Calculated properties

In5GaAs2Sb4 (Cm)
functional: HSE06
theoretical max. energy gap near EF: 0.225 eV
theoretical ε(lowest unoccupied) − ε(highest occupied): 0.225 eV

M-type TbTaO4
functional: GGA-PBEsol
cell volume per atom: 12.3 Å³ per atom

MoP (Pnma)
functional: optB88-vdW
theoretical VBM–CBM gap: 0.00 eV
measured: MoP (P-6m2): band gap = 0 eV (a metal, no gap)

trirutile-type MgTa2O6, substitutional zirconium impurity at the tantalum site, 1/8 substitution
functional: GGA-PBEsol
theoretical max. energy gap near EF: 3.115 eV
theoretical ε(lowest unoccupied) − ε(highest occupied): 0.000 eV
measured: undoped MgTa2O6 (P42/mnm): band gap = 4.28 eV (absorption edge in optical transmission)

(110)-oriented Ti2FePt surface (P4/mmm), 8.1 Å thin film
functional: HSE06
theoretical VBM–CBM gap: 0.00 eV

Ba2Sc2O5 (P4/mmm)
functional: SCAN
theoretical max. energy gap near EF: 1.866 eV
theoretical ε(lowest unoccupied) − ε(highest occupied): 1.866 eV

Ir6Zn5Ge (Cmmm), neutral zinc-site vacancy (site 2 of 3), 36-site supercell, all Δμ = 0 relative to the elemental phases
functional: r2SCAN+SOC
remark: doubtful: it includes the strain energy of another functional's geometry
formation energy: 2.85 eV

(10-11)-oriented Pd2Ni2Zn3 surface (R-3m), 3.5 Å thin film
functional: r²SCAN
N(E) within ~0.2 eV of EF: 0.486 states/eV per atom